Computed values

Crystal; Symmetry; System; Functional; Result; lab value
hexagonal Rh3Cu; P-6m2; -; PBEsol; "density ρ 11.76 g/cm³; average nearest-neighbour interatomic distance 2.624 angstrom; lattice parameter a 2.659 angstrom; unit-cell parameter c 8.582 angstrom; average of the 12 shortest interatomic distances from the Rh site 2.653 angstrom"; -
zinc-blende boron nitride; -; under biaxial strain of -1% in the (110) plane; PBEsol; "density ρ 3.573 g/cm³; average nearest-neighbour interatomic distance 1.548 angstrom; min. B–1NN distance 1.548 angstrom; longest B–neighbour distance in the first coordination sphere 1.559 angstrom; strain component in the direction normal to (110) 0.237 %"; unstrained BN (cubic, zincblende, F-43m): density 3.48 g/cm³ (theoretical density)
HfPd2Si2; I4/mmm; -; PBEsol; "density ρ 9.664 g/cm³; average nearest-neighbour interatomic distance 2.456 angstrom; lattice parameter a 3.885 angstrom; unit-cell parameter c 10.19 angstrom; average of the 4 shortest interatomic distances from the Pd site 2.408 angstrom"; -
TiMoC; R3m; -; PBEsol; "density ρ 6.931 g/cm³; average nearest-neighbour interatomic distance 2.090 angstrom; lattice parameter a 3.019 angstrom; unit-cell parameter c 14.19 angstrom; average of the 3 shortest interatomic distances from the Ti site 2.093 angstrom"; -
TaW; Pm-3m; -; PBEsol; "density ρ 18.34 g/cm³; average nearest-neighbour interatomic distance 2.779 angstrom; lattice parameter a 3.209 angstrom; average of the 8 shortest interatomic distances from the W site 2.779 angstrom"; -
YRh3Al; Pm-3m; -; PBEsol; "density ρ 7.991 g/cm³; average nearest-neighbour interatomic distance 2.410 angstrom; lattice parameter a 4.452 angstrom; average of the 6 shortest interatomic distances from the Al site 2.226 angstrom"; -
InAlP2; P-4m2; -; PBEsol; "density ρ 3.719 g/cm³; average nearest-neighbour interatomic distance 2.420 angstrom; lattice parameter a 4.008 angstrom; unit-cell parameter c 5.664 angstrom; average of the 4 shortest interatomic distances from the In site 2.527 angstrom"; -
hexagonal Zn2SSe; P-6m2; -; r²SCAN; "density ρ 5.682 g/cm³; average nearest-neighbour interatomic distance 2.590 angstrom; lattice parameter a 3.685 angstrom; unit-cell parameter c 6.010 angstrom; average of the 6 shortest interatomic distances from the Zn site 2.605 angstrom"; -
ScAlNAs; P3m1; -; PBEsol; "density ρ 3.756 g/cm³; average nearest-neighbour interatomic distance 2.077 angstrom; lattice parameter a 3.756 angstrom; unit-cell parameter c 5.822 angstrom; average of the 3 shortest interatomic distances from the Sc site 2.184 angstrom"; -
CrB-type NbB; Cmcm; -; PBEsol; "density ρ 7.674 g/cm³; average nearest-neighbour interatomic distance 2.136 angstrom; lattice parameter a 3.278 angstrom; unit-cell edge length b 8.688 angstrom; unit-cell parameter c 3.152 angstrom; average of the 7 shortest interatomic distances from the Nb site 2.426 angstrom"; density 7.6 g/cm³ (Bf, orthorhombic), a = 3.298, b = 8.724, c = 3.166 Å (diffraction, on the paper's own axes)
NbRe; Cmme; -; PBEsol; "density ρ 14.54 g/cm³; average nearest-neighbour interatomic distance 2.694 angstrom; lattice parameter a 3.139 angstrom; unit-cell edge length b 4.503 angstrom; unit-cell parameter c 9.021 angstrom; average of the 14 shortest interatomic distances from the Re site 2.900 angstrom"; Nb0.5Re0.5 (alloy, σ, P42/mnm): density 14.4 g/cm³
B2 cobalt monoaluminide; -; -; PBEsol; "density ρ 6.344 g/cm³; average nearest-neighbour interatomic distance 2.444 angstrom; lattice parameter a 2.823 angstrom; average of the 8 shortest interatomic distances from the Co site 2.444 angstrom"; density 6.1 g/cm³, a = 2.86 Å